In experiments on Fe (Im-3m), the Poisson's ratio is 0.293 (293 K, soft), the longitudinal speed of sound is 5.85 km/s (293 K, isotropic solid) and the transverse speed of sound is 3240 m/s (298 K, Armco iron). In experiments on Fe (phase not stated), the Debye temperature is 470 K (low-temperature limit, approximate). Within PBEsol, Fe (Fm-3m) (remark: doubtful) is found to have a C44 of 262.3 GPa, an isotropic Poisson ratio (VRH) of 0.257, a speed of sound (longitudinal, polycrystalline) of 7.770 km/s, a v_t (polycrystal) of 4.444 km/s and a θ_D from elastic constants of 685.8 K.
KMnB3O6 (P-1) was studied in r2SCAN, where its largest single-site spin moment (m_max) equals 4.520 μB.
As measured, Co (Fm-3m) has a bulk modulus of 182 GPa (300 K). Within SevenNet-0 (machine-learned potential), face-centered cubic Co is found to have an incompressibility of 123 GPa.
Experiment gives SiC (3C, F-43m) a smallest direct gap of 6.0 eV (298 K). Within PBE+D3(BJ), 4H-SiC is found to have a computed minimum direct band gap of 3.435 eV.